Ir-Co compound IrCo5 [No. 189], (10-10) slab, 15.1 Å thin film by hybrid DFT (HSE06) => calculated band gap 0.00 eV
Hf3Co2Ge3 [Cmcm] by hybrid DFT (HSE06) => calculated band gap 0.00 eV
Li6NCl3 [No. 164] by DFT (LDA) => calculated band gap 2.05 eV
neptunyl fluoride [No. 166], two-dimensional structure, thickness of 3 layers by HSE06+D3(BJ) => calculated band gap 3.57 eV
ordered Mg0.75Cd0.25Te [No. 221] by hybrid DFT (HSE06) => calculated band gap 0.00 eV; vs lab value: Mg0.75Cd0.25Te (alloy, F-43m): band gap 2.8 eV (film)
yttrium scandium nitride (YScN2) [No. 141], (001) slab, 9.3 Å thin film by hybrid DFT (HSE06) => calculated band gap 1.15 eV
rubidium gold silicide (RbAu3Si) [No. 160], (11-20) slab, 13.6 Å thin film by hybrid DFT (HSE06) => calculated band gap 0.00 eV
Hf-Pt compound HfPt7 [No. 139], (100) slab, 5.9 Å thin film by hybrid DFT (HSE06) => calculated band gap 0.00 eV
La2TiZnBi2O2 [No. 115] by hybrid DFT (HSE06) => calculated band gap 0.00 eV
cesium potassium palladium hydride (CsKPdH6) [No. 216] by hybrid DFT (HSE06) => calculated band gap 4.48 eV
Y-Rh-Au compound YRhAu2 [No. 139], (100) slab, 8.0 Å thin film by DFT (r2SCAN) => calculated band gap 0.00 eV
La-Co-Ni compound La3Co2Ni4 [No. 12], (010) slab, 5.9 Å thin film by DFT (r2SCAN) => calculated band gap 0.00 eV